Calculated properties

Cs2SnHg2Te4 (space group C2/m) by r²SCAN+rVV10 → calculated energy band gap 0.33 eV
beta-CCuNS (space group P63mc), zinc on the carbon site (Zn_C), 1 in every 8 substituted by LDA → total magnetic moment per cell 1.963 Bohr magnetons, largest single-site spin moment (m_max) 1.405 Bohr magnetons
ilmenite-type MgGeO3 (space group R-3), (10-11) surface, 12.3 Å film by HSE06 → calculated direct gap Eg,dir 4.298 eV [experiment: bulk MgGeO3 (Pbca): optical gap 5.68 eV (polycrystal, 295 K, diffuse reflectance)]
FeLiO3 (space group P1) by HSE06 (remark: not the ground state) → calculated largest energy gap near the Fermi level 2.362 eV, calculated energy gap between occupied and unoccupied states 2.362 eV, largest single-site spin moment (m_max) 2.651 Bohr magnetons
AcLaS4 (space group Cm), (010) facet, slab thickness = 12.9 Å by HSE06 → VBM depth below vacuum 5.09 eV
La4N2O3 (space group C2/m), (010) facet, slab thickness = 7.3 Å by HSE06 → VBM depth below vacuum 3.60 eV
BiPd6Ta (space group P4/mmm), neutral palladium antisite on the bismuth site (Pd_Bi), 32-atom simulation cell by LDA → mean density of states in a window of roughly ±0.4 eV centred on EF 0.482 states/eV per atom
As2CuMn2O8 (space group P-1), (001) facet, slab thickness = 12.3 Å by HSE06 → VBM depth below vacuum 7.01 eV
CSi4 (space group C2), arsenic on the carbon site (As_C), 1 in every 8 substituted by r2SCAN → cell parameter a 11.15 Å, cell length b 5.047 Å, lattice parameter c 7.941 Å, average bond length at the dopant site (4 nearest neighbors) 2.351 Å, relative variation of the volume per atom 3.334 %
AgLaPt4 (space group F-43m), indium on the silver site (In_Ag), 1 in every 8 substituted by r2SCAN → ΔE_sub -0.90 eV
cubic hafnium pyrovanadate (space group Pa-3), cadmium on the vanadium site (Cd_V), 1 in every 8 substituted by HSE06 (remark: doubtful) → calculated largest energy gap near the Fermi level 2.789 eV
Cu2Sc2Zn3 (space group C2/m) by PET-OMat-S (machine-learned potential) → B0 89 GPa
Cd5S8Te2Zn5 (space group P1), thallium on the cadmium site (Tl_Cd) (site 5 of 5), 1 in every 10 substituted by PBEsol (remark: doubtful: it relaxed to a cell whose proportions differ from the given one's by over 8%) → total magnetic moment per cell 0.333 Bohr magnetons, largest single-site spin moment (m_max) 0.063 Bohr magnetons
ordered AlAs0.4Sb0.6 (space group Cm) by PET-OMat-S (machine-learned potential) (remark: without LO-TO splitting) → ω_max(Γ) 336 cm^-1
AsRhZr (space group F-43m), neutral interstitial rhodium (Rh_i), 24-atom simulation cell by HSE06 → calculated energy gap between occupied and unoccupied states 0.470 eV, total magnetic moment per cell 1 Bohr magnetons, largest single-site spin moment (m_max) 0.595 Bohr magnetons
BaGe2Rh2 (space group I4/mmm), (101) facet, slab thickness = 3.9 Å by LDA (remark: doubtful: it includes the strain energy of another functional's geometry) → γ_surf 1.38 J/m²
GaIr2Ti (space group P4/mmm), neutral gallium antisite on the titanium site (Ga_Ti), 32-atom simulation cell by HSE06 → mean density of states in a window of roughly ±0.4 eV centred on EF 0.253 states/eV per atom
AgSn (space group I4/m) by HSE06 → mean density of states in a window of roughly ±0.2 eV centred on EF 0.316 states/eV per atom
MoTa3 (space group Fm-3m), neutral molybdenum antisite on the tantalum site (Mo_Ta) (next to 4 Mo and 4 Ta), 32-atom simulation cell by r²SCAN+rVV10 → mean density of states in a window of roughly ±0.4 eV centred on EF 1.033 states/eV per atom
HfZrCN (space group P3m1) by r2SCAN → E_f -1.55 eV per atom
GeSb2Te4 (space group R3m), W substituting for Sb (site 2 of 2), 1 in 8 by rVV10 → calculated energy gap between occupied and unoccupied states 0.021 eV
BaCdO2 (space group Pnma), (001) facet, slab thickness = 11.9 Å by HSE06 → electron affinity (EA) 3.33 eV
Zr2TiSn2Se10 (space group P3m1), neutral Se vacancy (site 7 of 10), 45-atom cell, from the pure elements by MACE-MPA-0+D3(BJ) (machine-learned potential) → formation enthalpy 1.31 eV
ordered Sc0.625Al0.375N (space group P4mm), neutral vacancy on the nitrogen sublattice (V_N) (site 5 of 6), vs. pure elements, 32 atoms/cell by r2SCAN → formation enthalpy 4.35 eV
Al6Cu3Fe6Mn (space group C2) by PBEsol → atomic volume 11.5 A^3/atom
CdSnO2 (space group Pmm2), neutral Cd vacancy (site 1 of 2), 24-atom cell by HSE06+D3(BJ) → calculated largest energy gap near the Fermi level 0.388 eV
ordered AlP0.4Sb0.6 (space group I-4m2), (100) facet, slab thickness = 6.2 Å by SevenNet-l3i5 (machine-learned potential) → γ_surf 0.59 J/m²
NiSi3Zr2 (space group Fmmm), scandium on the zirconium site (Sc_Zr) (next to 2 Ni and 10 Si), 1 in every 8 substituted by r²SCAN+SOC → mean density of states in a window of roughly ±0.4 eV centred on EF 0.293 states/eV per atom
paraelectric barium aluminate, arsenic on the oxygen site (As_O) (5-fold site), 12.5% As-doped by r²SCAN+D4 → total magnetic moment per cell 1 Bohr magnetons, largest single-site spin moment (m_max) 0.460 Bohr magnetons
Bi5PtSr8 (space group I-4), neutral vacancy on the strontium sublattice (V_Sr) (3-fold site), 28-atom simulation cell by PBEsol → mean density of states in a window of roughly ±0.4 eV centred on EF 0.358 states/eV per atom
BaEu2Cu6Al3 (space group C2/m) by PBEsol → net magnetic moment μ 1.17 μB/atom
AsB6P3Sb2 (space group Cm), tin on the antimony site (Sn_Sb) (site 2 of 2), 1 in every 12 substituted by MVS → calculated largest energy gap near the Fermi level 0.545 eV, calculated energy gap between occupied and unoccupied states 0.000 eV